First-principles data

C18H14Cl2N2O2 in P-1 by r²SCAN+rVV10 => nearest neighbours (C–Cl) 1.73 Å
tetragonal NaTlHgF6 in #102 by DFT-HSE06 => computed band gap 3.5 eV
tetragonal Ag9In2Ga in #123 by DFT-r2SCAN => electrons per atom (filled shells, Ag 4d) 9.8, band centre from the Fermi level (filled shells, Ag 4d) -5.12 eV, electrons per atom (filled shells, In 5s) 1.4, band centre from the Fermi level (filled shells, In 5s) -6.00 eV, electrons per atom (filled shells, In 5p) 2.5, band centre from the Fermi level (filled shells, In 5p) -3.40 eV
monoclinic NaSrB5O9 in #14 by DFT-r2SCAN => distance to the next valence band 0.00 eV
monoclinic La3CuO6 in #10 by DFT-r2SCAN => volume 15 Å³/atom
monoclinic Fe3Ni3B2 in #4 by DFT-r2SCAN => nearest neighbours (Ni–B) 1.99 Å, nearest neighbours (Fe–B) 2.06 Å
orthorhombic Bi2VO5 in #40 by r²SCAN+U shifted to the HSE06 gap => refractive index at 589 nm (along a) 2.55, refractive index at 589 nm (along b) 2.43, refractive index at 589 nm (along c) 2.57
trigonal RbSrScCl6 in #163 by r²SCAN+rVV10 => mean Bader basin volume (Rb) 28.9 Å³, mean Bader basin volume (Sr) 19.1 Å³, mean Bader basin volume (Sc) 9.6 Å³, mean Bader basin volume (Cl) 36.4 Å³
trigonal W2Al in #164 by DFT-r2SCAN => volume 15 Å³/atom
tetragonal SrPd4As3 in #123 by DFT-r2SCAN => reflectance (450 nm) 38 %, reflectance (550 nm) 52 %, reflectance (633 nm) 50 %, reflectance (650 nm) 49 %
orthorhombic Pd3Pt3Ge2 in #47 by DFT-r2SCAN => mean Bader basin volume (Pd) 14.5 Å³, mean Bader basin volume (Pt) 17.0 Å³, mean Bader basin volume (Ge) 12.6 Å³
trigonal AgZnAl in #156 by DFT-r2SCAN => elastic constant (C11) 144 GPa, elastic constant (C12) 73.8 GPa, elastic constant (C13) 68.6 GPa, elastic constant (C33) 183 GPa, elastic constant (C44) 30.8 GPa, elastic constant (C14) -10.9 GPa
orthorhombic CaLaCuGe3 in #69 by DFT-r2SCAN => plasma frequency 3.15 eV, rms Fermi velocity 4.60 ×10⁵ m/s, resistivity times mean free path 24.5 ×10⁻¹⁶ Ω m², lowest plasma frequency 2.15 eV, highest plasma frequency 3.74 eV, resistivity times mean free path along best axis 17.4 ×10⁻¹⁶ Ω m²
monoclinic CuZn(OH)3Cl in #11 by r²SCAN+U+rVV10 => volume 11 Å³/atom
orthorhombic MgRu6Si5 in #71 by DFT-r2SCAN => mean Bader basin volume (Mg) 4.5 Å³, mean Bader basin volume (Ru) 16.0 Å³, mean Bader basin volume (Si) 10.0 Å³
monoclinic Ac4B4Br5 in #12 by r²SCAN+rVV10 => plasma frequency 1.75 eV, rms Fermi velocity 9.12 ×10⁵ m/s, resistivity times mean free path 146 ×10⁻¹⁶ Ω m², lowest plasma frequency 0.05 eV, highest plasma frequency 2.99 eV, resistivity times mean free path along best axis 50.0 ×10⁻¹⁶ Ω m²
tetragonal Ge3O4 in #135 by DFT-r2SCAN => energy above hull 100 meV/atom, cohesive energy 4.74 eV/atom, density 5.13 g/cm³
orthorhombic Zr2Zn3In3 in #47 by DFT-r2SCAN => states at the Fermi level 0.27 per eV per atom
tetragonal Sr2Pa2O5Se2 in #139 by DFT-r2SCAN => volume 21 Å³/atom
tetragonal ZnGa3As4 in #121 by DFT-r2SCAN (remark: metallic, and in good metals electrons carry most of the heat) => bulk over shear modulus 2.35, longitudinal sound speed 4.55 km/s, transverse sound speed 2.37 km/s, mean sound speed 2.65 km/s, Debye temperature 279 K, minimum lattice thermal conductivity 0.65 W/(m K)
orthorhombic BiGaO4 in #65 by DFT-r2SCAN => interband ε2 (0.5 eV) 0.06, interband ε2 (0.75 eV) 0.76, interband ε2 (1 eV) 1.5, interband ε2 (1.25 eV) 1.6, interband ε2 (1.5 eV) 1.6, interband ε2 (2 eV) 2.0
monoclinic Gd2I5 in #11 by r²SCAN+rVV10 => magnetisation 0.67 T
tetragonal Sr2Y2Ge2O in #139 by DFT-r2SCAN => absorption of a small sphere in water (400 to 700 nm) 16 μm²/μm³, absorption of a small sphere in water (700 to 1350 nm) 5.0 μm²/μm³
orthorhombic La4RhAu3 in #25 by DFT-r2SCAN (remark: metallic, and in good metals electrons carry most of the heat) => bulk over shear modulus 4.07, longitudinal sound speed 3.12 km/s, transverse sound speed 1.34 km/s, mean sound speed 1.52 km/s, Debye temperature 151 K, minimum lattice thermal conductivity 0.36 W/(m K)
tetragonal Cu2FeGeS4 in #121 by DFT-r2SCAN => formation energy -0.5 eV/atom
tetragonal NaCdScF6 in #102 by DFT-r2SCAN => volume 14 Å³/atom
orthorhombic Ge3TeSe2 in #36 by r²SCAN+rVV10 => band centre from the valence band top (filled shells, Te 5p) -2.84 eV, electrons per atom (filled shells, Se 4p) 4.3, band centre from the valence band top (filled shells, Se 4p) -3.37 eV
orthorhombic Mg2Ir3Zn3 in #38 by DFT-r2SCAN => states at Fermi level with spin-orbit coupling 0.48 per eV per atom, cohesive energy with spin-orbit coupling 3.67 eV/atom
monoclinic NaSbS2 in #12 by DFT-r2SCAN => r2SCAN gap without the coupling 0.61 eV; vs experiment: NaSbS2 (monoclinic, C2/c): band gap 1.73 eV (powder, 300 K, UV-Vis diffuse reflectance)
rhombohedral Mn3RhSe6 in #146 by DFT-r2SCAN => states at the Fermi level 0.26 per eV per atom
CuUSn2S5 in Cmc21 by r²SCAN+rVV10 shifted to the HSE06 gap => computed onset above band gap 0.35 eV, onset of direct absorption at 10 per μm 1.96 eV, direct absorption at 589 nm 12 per μm, efficiency of an ideal solar cell 0.5 μm thick by direct absorption 17.4 %
monoclinic C6H9N3O5S in #9 by r²SCAN+rVV10 => electron mass (along c) 7.8 m_e, electron mass (along b) 11 m_e, electron mass (normal to the bc plane) 33 m_e